Simulation summary

PBE run on MnFeGa intermetallic (space group P3̄m1) finished: energy of formation = -0.1 eV/atom
r2SCAN run on LuThTaO₆ (lutetium thorium tantalum oxide) (space group P1̄) finished: density = 9.77 g/cm³, cohesive energy = 7.63 eV/atom
r2SCAN+U run on CrTiO₃ (chromium titanium oxide) (space group C2) finished: density = 4.77 g/cm³
rev-vdW-DF2 run on BS₄Ta (space group I4₁/amd) finished: net moment = 0.0 μB/atom
r2SCAN+U run on NaCrO₃ (sodium chromium oxide) (space group Pnma) finished: largest atomic moment = 0.88 μB, magnetisation = 0.00 T, lead of parallel spins over the best other order = -22 meV per magnetic atom
PBE run on Fe₂NiGa intermetallic (space group Imma) finished: volume = 12 Å³/atom; vs experimental value: Fe2NiGa (Fm-3m): volume = 12.07 Å³/atom (diffraction)
PBE run on CsZr₂N₃ (cesium zirconium nitride) (space group I4/mmm) finished: net moment = 0.0 μB/atom
PBE run on Ti₆RhIn intermetallic (space group Pm3̄) finished: calculated band gap = 0.0 eV
r2SCAN+U+rVV10 run on CoNbBr₆ (cobalt niobium bromide) (space group C2) finished: density = 4.60 g/cm³, energy above competing phases = 38 meV/atom
r2SCAN+rVV10 run on Cs₇Sn₂Cl₁₁ (cesium tin chloride) (space group Pmm2) finished: net moment = 0.0 μB/atom
r2SCAN run on LiCo₂Se₂ (lithium cobalt selenide) (space group Cmcm) finished: energy of formation = -0.3 eV/atom
r2SCAN run on Ag3Au5S4 (space group P-1) finished: electronic permittivity by r2SCAN = 8.96
r2SCAN run on ordered In₁.₅Al₀.₅Te₃ (space group Cm) finished: density = 4.58 g/cm³, energy above competing phases = 14 meV/atom, cohesive energy = 2.90 eV/atom
PBE run on KBOS (space group C2) finished: volume = 24 Å³/atom
r2SCAN+rVV10 run on ZrMnSi (space group P4/nmm) finished: net moment = 0.0 μB/atom
r2SCAN+U run on LiZnFeF₆ (lithium zinc iron fluoride) (space group P4̄2₁m) finished: density = 4.04 g/cm³, energy above competing phases = 23 meV/atom
r2SCAN run on YHfF₇ (yttrium hafnium fluoride) (space group Ama2) finished: volume = 14 Å³/atom
r2SCAN+rVV10 run on ThOsI (thorium osmium iodide) (space group P4/nmm) (remark: the magnetic order is undecided) finished: largest atomic moment = 0.07 μB, magnetisation = 0.02 T, size of the spin polarisation at Fermi level = 0.0 %, lead of parallel spins over the best other order = 1 meV per magnetic atom
PBE run on K3O(NO2) (space group I4cm) finished: density = 2.11 g/cm³, energy above competing phases = -11 meV/atom, cohesive energy = 3.46 eV/atom
HSE06 run on Lu₂CuRuO₆ (lutetium copper ruthenium oxide) (space group P2₁/c) finished: energy of formation = -2.3 eV/atom
PBE linear response, mean field run on Heusler Co₂MnSb, transition: Curie finished: mean-field Curie temperature by linear response = 1345 K
r2SCAN run on Mn₄Rh intermetallic (space group Cmmm) (remark: the magnetic order is undecided) finished: largest atomic moment = 3.87 μB, magnetisation = 0.00 T, size of the spin polarisation at Fermi level = 0.0 %, lead of parallel spins over the best other order = -274 meV per magnetic atom
r2SCAN run on Zr₂Be₃Si (zirconium beryllium silicide) (space group P6̄m2) finished: net moment = 0.0 μB/atom
HSEsol run on Ca2MgSe3 (space group I4/mmm) finished: volume = 24 Å³/atom
HSE06 run on TlLa2Cl7 (space group R3) finished: calculated band gap = 5.7 eV
PBE run on Br₂CaClCs (space group Cmcm) finished: density = 3.40 g/cm³, energy above competing phases = 15 meV/atom, cohesive energy = 3.46 eV/atom
r2SCAN+rVV10 run on BaCaSn intermetallic (space group Pnma) finished: bulk modulus = 31 GPa
r2SCAN+rVV10 run on HORb (space group P2₁/m) finished: volume = 16 Å³/atom
r2SCAN run on FeCo₂ZnC (iron cobalt zinc carbide) (space group C2/m) finished: calculated band gap = 0.0 eV
HSE06 run on Li₂LuYO₄ (lithium lutetium yttrium oxide) (space group P2₁) finished: calculated least direct gap = 5.71 eV, density = 5.64 g/cm³, energy above competing phases = 12 meV/atom
HSE06+D3 run on CClTh (space group C2/m) finished: energy of formation = -1.4 eV/atom
r2SCAN run on Sc₂NiAl₃ intermetallic (space group P6₃/mmc) (remark: the magnetic order is undecided) finished: largest atomic moment = 0.26 μB, magnetisation = 0.11 T, size of the spin polarisation at Fermi level = 34 %, lead of parallel spins over the best other order = 0.0 meV per magnetic atom